Simulation summary

1. tetragonal SRO (space group I4/mcm): HSE06 hybrid DFT largest spin moment on one atom 1.155 μB [measured: SrRuO3 (perovskite, Pnma): ordered moment 1.4 μB (for Ru, neutron diffraction)]
2. Ba2NdSbO6 (space group R-3): r2SCAN+D3(BJ) (remark: 4f moments left out) largest spin moment on one atom 0.000 μB
3. LiFeSi2O6 (space group C2/c): r2SCAN meta-GGA largest spin moment on one atom 4.180 μB
4. CsLiCoF4 (space group P4/mmm), at 3 GPa: r2SCAN+rVV10 largest spin moment on one atom 2.506 μB
5. CrMnO4 (space group Cmmm): HSE06 hybrid DFT largest spin moment on one atom 2.870 μB
6. spinel zinc chromite, biaxially strained by -1.2% in the (001) plane: GGA-PBEsol (remark: not the ground state) largest spin moment on one atom 2.384 μB, energy relative to the unstrained cell 2.275 meV/atom, mean in-plane stress, positive in tension -3.158 GPa
7. Gd2Co3Ga9 (space group Cmcm): PBE+U largest spin moment on one atom 6.920 μB
8. GdYBi2 (space group R-3m), in the GdYSb2 lattice: GGA-PBE largest spin moment on one atom 6.770 μB
9. CsAg3Co4F12 (space group Amm2): r2SCAN meta-GGA largest spin moment on one atom 2.740 μB
10. Fe2NiAs2O8 (space group P2_1/c): PBE+U largest spin moment on one atom 3.750 μB
11. CdVGeO5 (space group C2/c): r2SCAN meta-GGA largest spin moment on one atom 1.020 μB
12. manganese phosphorus triselenide (space group R-3): rev-vdW-DF2 (remark: not the ground state) largest spin moment on one atom 4.015 μB [measured: ordered moment 4.666 μB (layered rhombohedral, powder, for Mn, 15 K, neutron magnetic PDF)]
13. CuNiCrF6 (space group P321): PBE+U largest spin moment on one atom 3.130 μB
14. Li12Mn4SO11 (space group Amm2), +1% biaxial strain in the (010) plane: GGA-PBEsol (remark: not the ground state) largest spin moment on one atom 2.902 μB, energy relative to the unstrained cell 0.978 meV/atom, mean in-plane stress, positive in tension 1.502 GPa
15. cobalt(II) chloride, sheet: PW91 largest spin moment on one atom 2.499 μB
16. rutile-type cobalt fluoride, biaxially strained by +1.6% in the (001) plane: GGA-PBEsol largest spin moment on one atom 2.543 μB, energy relative to the unstrained cell 2.598 meV/atom, mean in-plane stress, positive in tension 2.233 GPa [measured: unstrained CoF2 (P42/mnm): ordered moment 2.57 μB (for Co, at a low temperature)]